compound; symmetry; system; expt.; functional; remark; result
Ni3Al4; C2/m, no. 12; -; -; LDA; -; cell volume per atom 13.5 Å³ per atom
zinc-blende SnC; F-43m; (110) surface, 8.9 Å film, hydrogen-capped; -; PBEsol; -; "film thickness t between the outermost non-hydrogen atom centers 7.098 angstrom; smallest separation between two non-hydrogen atoms 2.155 angstrom"
AgMg2GaSe4; Pmn21, no. 31; -; -; r2SCAN; -; "density ρ 4.395 g/cc; mean nearest-neighbor separation 2.479 angstrom; length of lattice vector a 8.456 angstrom; b 7.104 angstrom; unit cell dimension c 6.819 angstrom; avg. distance from Se to its 4 NNs 2.556 angstrom"
YSc4N5; C2/m; (100) surface, 18.8 Å film; -; PBE; -; CBM depth below vacuum 3.51 eV
SnO; Pmn21; -; SnO (P4/nmm): smallest direct gap = 2.27 eV; HSE06@PBE; -; calculated min. direct gap 2.555 eV
YScGaAlN4; P2/m, no. 10; -; -; PBE; -; electron band mass 0.14 m_0
MoPAs; Cmc21, no. 36; (010) surface plane, 11.6 Å film; -; r2SCAN; doubtful: it includes the strain energy of another functional's geometry; surface energy γ 1.07 J m-2
Li2TaNbO6; R3, no. 146; neutral tantalum vacancy, 40-atom cell, from the pure elements; -; MACE-MPA-0 (machine-learned potential); -; defect formation energy 14.60 eV
NbMoCr2N2; P4mm, no. 99; (110) surface plane, 6.4 Å film; -; LDA; doubtful; vacuum work function 4.16 eV
As2Se3; C2/m, no. 12; freestanding sheet, 1 layer; -; rev-vdW-DF2; -; VBM depth below vacuum 5.26 eV
HfO2; -; (010) film, about 8 Å thick; -; PBE; -; calculated Eg 1.83 eV
monoclinic ZrO2; P21/c, no. 14; (001) surface plane, 5.2 Å film; ZrO2 (monoclinic, P21/c): mean surface energy = 3.4 J/m² (surface enthalpy, anhydrous surface, averaged over facets, calorimetry on nanoparticles); RPBE; doubtful: it includes the strain energy of another functional's geometry; surface energy γ 0.88 J m-2
TaNbC2; P4/mmm; (110) surface, 6.7 Å film; -; LDA; -; vacuum work function 3.65 eV
TaNb3; Fm-3m, no. 225; -; -; PET-OMAD-S (machine-learned potential); -; ΔEf 0.00 eV per atom
YAlO3; R32; Zn substituting for Al, 1 in 8; -; r2SCAN+D3(BJ); -; "total spin magnetic moment of the cell 0.999 μB; maximum site-projected spin moment 0.103 μB"
Ru2CoCuAl8; P4/mmm, no. 123; neutral antisite copper on the aluminum sublattice, 24-atom cell, from the pure elements; -; LDA; doubtful: it includes the strain energy of another functional's geometry; defect formation energy 0.77 eV
GeSi5; Imm2, no. 44; neutral silicon vacancy (next to 4 Si), 30-atom cell, Si-rich; -; SevenNet-0 (machine-learned potential); -; defect formation energy 2.25 eV
Fe2CoNi; P4/mmm, no. 123; (110) surface plane, 3.4 Å film; -; vdW-DF-C09; doubtful: it includes the strain energy of another functional's geometry; surface energy γ 3.27 J m-2
WGeSi; P4/mmm, no. 123; (110) surface plane, 4.6 Å film; -; PBEsol; -; calculated Eg 0.00 eV
Pb2SeTe; R-3m, no. 166; lead-site cadmium, 1 in 14; undoped PbSe0.5Te0.5 (alloy, Fm-3m): band gap = 0.3 eV (300 K, optical gap); HSE06@PBE; -; "calculated widest DOS gap near the Fermi level EF 1.050 eV; calculated gap between the highest occupied and lowest unoccupied levels 1.050 eV"
diaspore (HAlO2); Pnma; -; -; LDA; -; calculated min. direct gap 5.956 eV
half-Heusler TiPtGe; -; (110) surface plane, 4.2 Å film; -; r2SCAN; -; surface energy γ 1.96 J m-2
LuRu2Si2; I4/mmm, no. 139; neutral lutetium vacancy, 25-atom cell, from the pure elements; -; PBE; -; defect formation energy 4.53 eV
LiFeAs; P4/nmm, no. 129; (100) surface plane, 5.7 Å film; -; PBE; -; surface energy γ 1.12 J m-2